skutterudite CoSb<sub>3</sub> by DFT (r2SCAN) => volume 23.2 Å³ per atom [experiment: volume 23.69 Å³/atom (diffraction)]
NH<sub>3</sub> [P2<sub>1</sub>3] by r²SCAN+rVV10 => volume 7.3 Å³ per atom
Ca2PdPt3Al4 [P-4m2] by DFT (r2SCAN) => plasma frequency 4.54 eV, rms Fermi velocity 5.83 ×10⁵ m/s, resistivity times mean free path 14.9 ×10⁻¹⁶ Ω m², lowest plasma frequency 3.72 eV, highest plasma frequency 4.90 eV, resistivity times mean free path along best axis 12.4 ×10⁻¹⁶ Ω m²
Cu<sub>7</sub>V<sub>6</sub>O<sub>19</sub> [P-1] by r²SCAN+U shifted to the HSE06 gap => calculated onset above band gap 0.04 eV, onset of direct absorption at 10 per μm 1.89 eV, direct absorption at 589 nm 11 per μm, efficiency of an ideal solar cell 0.5 μm thick by direct absorption 27.9 %